First-principles data

We ran hybrid DFT (HSE06) on tetragonal ordered Cd0.25Hg0.75Te (I-42m, No. 121) and found that its V/N is 35.3 Å3/atom. Experiment gives unstrained GeO2 (P3121) a volume of 13.54 Å³/atom (298 K, diffraction). When α-quartz GeO2 (uniaxially strained by -0.75% along [1-100]) is calculated with rigid-ion Morse (force field), the V/N is 16.5 Å3/atom.